Task: estimate the mBEEF result for B1 Co1 (P6$_3$/mmc, No. 194) (in the unit cell of IrB).
Answer: calculated band gap E$_g$ 0.00 eV
Experiment gives unstrained B1 Co1 (Pnma) a band gap of 0 eV (a metal, no gap).

Q: What does DFT (PBEsol) give for In6 N1 P3 Sb2 (P3m1, No. 156)?
A: The calculated band gap E$_g$ is 0.00 eV.

Task: estimate the hybrid DFT (HSE06) result for I-Cu$_2$WS$_4$ (I$\bar{4}$2m, No. 121).
Answer: calculated band gap E$_g$ 2.34 eV
Experimentally, it has a band gap of 2.1 eV (powder, diffuse reflectance).

Task: estimate the hybrid DFT (HSE06) result for Mg2CdO3 (P-3m1) (-0.8% biaxial strain in the (10-10) plane).
Answer: calculated band gap E$_g$ 3.52 eV